C-type lanthanum oxide, K_La center (site 1 of 2), 1 out of 16; r²SCAN+rVV10; calculated max. energy gap near EF 3.793 eV; calculated energy separation between the highest filled and lowest empty states 0.000 eV; vs measured: La2O3 (C-form, Ia-3): optical gap = 5.6 eV (film, onset of strong absorption, UV absorption edge)
RuAl2 in I4/mmm, No. 139, Cd_Ru center, 1 out of 16; HSE; calculated max. energy gap near EF 0.470 eV; calculated energy separation between the highest filled and lowest empty states 0.470 eV; vs measured: undoped RuAl2 (Fddd): band gap = 0.3 eV (polycrystal, 95% dense, Arrhenius fit of resistivity above 500 K)
Zn6Se5Te in P3m1, Cl substituting for Se (site 1 of 5), 5% Cl; WC; calculated max. energy gap near EF 0.419 eV; calculated energy separation between the highest filled and lowest empty states 0.000 eV
In2S3 in R-3c; HSE; calculated max. energy gap near EF 1.458 eV; calculated energy separation between the highest filled and lowest empty states 1.458 eV; vs measured: In2S3 (β, I41/amd): band gap = 2.0 eV (direct)
Ga4PAs3 in P-4m2, Te substituting for P, 1 in 4; r²SCAN+D3(BJ); calculated max. energy gap near EF 1.149 eV; calculated energy separation between the highest filled and lowest empty states 0.000 eV; vs measured: Ga4PAs3 (alloy, F-43m): band gap = 1.72 eV (film, photoluminescence)
copper(III) fluoride, neutral V_F center in a sheet, 32-site supercell; HISS (remark: doubtful); calculated max. energy gap near EF 1.711 eV
PbFe2HfO6 in Amm2, No. 38, neutral V_O center (next to 2 Fe and 1 Hf), 30-site supercell; HISS (remark: not the ground state); calculated max. energy gap near EF 2.885 eV; calculated energy separation between the highest filled and lowest empty states 2.885 eV; cell spin magnetic moment 28 μB; max. atomic spin moment ms 4.034 μB
SrRuIrO6 in P312, No. 149, neutral H_i center, 27-site supercell; r²SCAN (remark: doubtful); calculated max. energy gap near EF 0.255 eV; calculated energy separation between the highest filled and lowest empty states 0.255 eV
ordered CaSe0.25Te0.75 in Cmmm, No. 65, As_Se center, 1 out of 4; HSE; calculated max. energy gap near EF 1.985 eV; calculated energy separation between the highest filled and lowest empty states 0.000 eV
potassium tetrabromozincate in P21/m, No. 11, neutral V_K center (site 1 of 2), 28-site supercell; HSE; calculated max. energy gap near EF 5.000 eV; calculated energy separation between the highest filled and lowest empty states 0.000 eV
CuGaO2 in Pna21; sX-LDA; calculated max. energy gap near EF 1.776 eV; calculated energy separation between the highest filled and lowest empty states 1.776 eV; vs measured: band gap = 1.47 eV (powder, diffuse reflectance absorption edge)
ordered InP0.4As0.6 in C2, No. 5, Si_P center, 1 out of 6; MS0; calculated max. energy gap near EF 0.293 eV; calculated energy separation between the highest filled and lowest empty states 0.000 eV; vs measured: InP0.4As0.6 (alloy, F-43m): band gap = 0.79 eV (film, 77 K, photoluminescence)
yttrium orthoaluminate in Pnma, No. 62; AM05; calculated max. energy gap near EF 5.638 eV; calculated energy separation between the highest filled and lowest empty states 5.638 eV
barium titanate in C2221, No. 20; GGA-PBEsol; calculated max. energy gap near EF 2.037 eV; calculated energy separation between the highest filled and lowest empty states 2.037 eV; vs measured: BaTiO3 (P4mm): band gap = 3.15 eV
Ga3Al2N2P3 in Cm, No. 8; HSE; calculated max. energy gap near EF 0.917 eV; calculated energy separation between the highest filled and lowest empty states 0.917 eV
ZnInPS in R3m, No. 160, Cd_Zn center, 1 out of 7; DFT-LDA; calculated max. energy gap near EF 0.757 eV; calculated energy separation between the highest filled and lowest empty states 0.757 eV
ZnSnPAs in I212121, No. 24; r²SCAN+D3(BJ); calculated max. energy gap near EF 0.842 eV; calculated energy separation between the highest filled and lowest empty states 0.842 eV
ordered Cd0.875Zn0.125S in Imm2, No. 44, Hg_Cd center (site 3 of 4), 1 out of 14; evGW0@r²SCAN (remark: doubtful: the step to a band edge, which was taken from another method's bands, may not hold here); calculated max. energy gap near EF 0.749 eV; calculated energy separation between the highest filled and lowest empty states 0.749 eV
Ba4Ta2O9 in P63/m, No. 176, Re_Ta center, 1 out of 4; HSE; calculated max. energy gap near EF 2.351 eV; calculated energy separation between the highest filled and lowest empty states 1.344 eV; cell spin magnetic moment 2 μB; max. atomic spin moment ms 1.534 μB
cubic titanium disulfide in Fd-3m, No. 227; HSE; calculated max. energy gap near EF 0.260 eV; calculated energy separation between the highest filled and lowest empty states 0.260 eV; vs measured: TiS2 (P-3m1): band gap = 0.3 eV (give or take 0.1, an indirect gap, at an unstated temperature, by angle-resolved photoemission, on a nearly stoichiometric sample)
Ba2WO3F4 in Cc, No. 9, Cl_F center (site 3 of 4), 1 out of 16; DSH; calculated max. energy gap near EF 6.532 eV; calculated energy separation between the highest filled and lowest empty states 6.532 eV
chalcopyrite cadmium silicon arsenide, Re_Si center, 1 out of 8; HSE (remark: doubtful); calculated max. energy gap near EF 0.357 eV; cell spin magnetic moment 0.999 μB; max. atomic spin moment ms 0.690 μB; vs measured: undoped CdSiAs2 (chalcopyrite, I-42d): band gap = 1.55 eV (at Γ)
aluminum antimonide in P42/mnm, No. 136, neutral He_i center, 32-site supercell; HSE; calculated max. energy gap near EF 1.294 eV; calculated energy separation between the highest filled and lowest empty states 1.294 eV; vs measured: undoped AlSb (F-43m): band gap = 1.6 eV (300 K)
B4N3P in Amm2, No. 38, C_P center, 1 out of 8; HSE; calculated max. energy gap near EF 1.145 eV; calculated energy separation between the highest filled and lowest empty states 0.000 eV
Ge2N2O in Cm, Na substituting for Ge, 1 in 12; HSE; calculated max. energy gap near EF 1.428 eV; calculated energy separation between the highest filled and lowest empty states 1.383 eV; cell spin magnetic moment 3 μB; max. atomic spin moment ms 0.708 μB
wolframite-type scandium tantalate in P2/c, No. 13, Nb_Sc center, 1 out of 4; HSE; calculated max. energy gap near EF 3.561 eV; calculated energy separation between the highest filled and lowest empty states 1.496 eV; cell spin magnetic moment 2 μB
ilmenite-type zinc metagermanate in R-3, No. 148; DFT-LDA; calculated max. energy gap near EF 2.438 eV; calculated energy separation between the highest filled and lowest empty states 2.438 eV
Be2Zn2STe3 in P-4m2, No. 115, In_Be center, 1 out of 8; HSE; calculated max. energy gap near EF 1.050 eV; calculated energy separation between the highest filled and lowest empty states 0.000 eV
molybdenum dichloride dioxide, F_O center (site 2 of 2) in a sheet, 1 out of 8; r²SCAN+rVV10 (remark: doubtful); calculated max. energy gap near EF 1.531 eV
CuPN2 in I-42d, In substituting for Cu, 12.5% In; DFT-LDA; calculated max. energy gap near EF 0.789 eV; calculated energy separation between the highest filled and lowest empty states 0.329 eV
MgZn5S2Se4 in Cm, No. 8, neutral V_Zn center (site 1 of 5), 24-site supercell; PBE0 (remark: doubtful: the moment doesn't fit the electron count, so bands are partly filled on this k-mesh); calculated max. energy gap near EF 2.163 eV; calculated energy separation between the highest filled and lowest empty states 0.000 eV; cell spin magnetic moment 1 μB; max. atomic spin moment ms 0.247 μB
YVO4 in I41/amd, Pt substituting for V, 25% Pt; MS-B86bl; calculated max. energy gap near EF 0.670 eV; calculated energy separation between the highest filled and lowest empty states 0.670 eV; vs measured: undoped YVO4 (I41/amd): optical gap = 4.0 eV (approximate absorption edge)